First-principles data

When KCrSe2 (R-3m) is measured, the saturation moment per atom is 0.6825 μB (in a saturating field, 2 K, vibrating-sample magnetometry). At the DFT-r2SCAN level, KCrSe2 in R3m (remark: the magnetic order is undecided) shows a net spin moment of 0.75 μB/atom.
At the DFT-r2SCAN level, C1 Ca2 N1 in P-1 shows a density of 2.33 g/cm3, a formation energy ΔE_cp relative to the most competing phases of 69 meV atom⁻¹ and a cohesive energy of 4.79 eV/atom.
At the DFT-r2SCAN level, Ba1 Li2 O6 Si2 in P2_1 shows a net spin moment of 0.00 μB/atom.
According to r2SCAN linear response, Ba1 Ca1 Co1 N2 in C2/m has a spin-wave velocity (linear response) of 30.0 km/s.
At the DFT-r2SCAN level, CuAl2-type iron distannide shows a heat of formation of 0.12 eV/atom.
According to DFT-PBE, NiCl3 in R-3c has a computed bandgap of 0.00 eV.
According to DFT-r2SCAN, Ge2 Na1 Sn3 in P-42_1m has a heat of formation of -0.05 eV/atom.
According to DFT-r2SCAN, ThIrPtSi2 in P4/nmm has a heat of formation of -1.21 eV/atom.
According to DFT-PBE, MgTiOsSi in F-43m has a heat of formation of -0.37 eV/atom.
According to r2SCAN+U, SrFe2Si2O8 in P1 has a heat of formation of -2.61 eV/atom.
At the DFT (LDA) level, Al7 Ga2 Pt6 in R-3 shows a density of 10.64 g/cm3 and an electronic DOS g(E_F) of 0.17 per eV per atom.
In the lab, CsCrCl3 (P63mc) shows a volume of 28.38 Å³/atom (diffraction). At the r2SCAN+rVV10 level, cesium chromium trichloride (CsCrCl3) in C2/c shows an atomic volume of 27.1 Å^3/atom.